Computed values

| formula | symmetry | functional | remark | result | observed |
|---|---|---|---|---|---|
| A15 Nb3Si | #223 | TPSS | - | theoretical band-gap energy 0.00 eV | band gap = 0 eV (a metal, no gap) |
| Sr4P2ClBr | #10 | GAM | without LO-TO splitting | highest-frequency Γ mode without LO–TO splitting 264 cm-1 | - |
| KAg2InCl6 | #148 | HSE06+BSE | - | exciton binding energy (lowest direct state) 1.122 eV; n_BSE(589 nm) 1.846 | - |
| CaMn2As2 | #164 | rev-vdW-DF2 | not the ground state; doubtful: it includes the strain energy of another functional's geometry | ΔE_f -0.32 eV atom⁻¹ | - |
| SrAg4 | I4/mmm | DFT (PBEsol) | - | K_0 66 GPa | - |
| HfIrRh2 | #123 | PET-OMAD-S (machine-learned potential) | without LO-TO splitting | highest-frequency Γ mode without LO–TO splitting 206 cm-1 | - |
| KYS2 | #160 | DFT (r2SCAN) | - | lowest optical phonon frequency at Γ (imaginary shown as negative) 96.08 cm-1; isotropic average of the lattice thermal conductivity tensor at 300 K 4.815 W/m·K; in-plane (⊥ c) lattice thermal conductivity at 300 K 6.034 W/m·K; c-axis component of the lattice thermal conductivity tensor at 300 K 2.378 W/m·K; direction-averaged lattice contribution to the thermal conductivity at 300 K with every element isotopically pure 4.852 W/m·K | - |
| CsRbSe | #216 | DFT (PBEsol) | - | theoretical lowest direct band-gap energy E_dir 2.304 eV | - |
| Li2AcBSe4 | #121 | DFT (PBEsol) | - | electron effective mass m* 0.41 mₑ | - |
| Ca2ZnPAs | Cmc21 | DFT (PBEsol) | - | electron effective mass m* 0.32 mₑ | - |
| Li2CdSiS2Te2 | Fmm2 | r²SCAN+D3(BJ) | doubtful | static ε_r 8.9 | - |
| Mg2RuIn3 | #166 | OFR2 | - | ΔE_f -0.01 eV atom⁻¹ | - |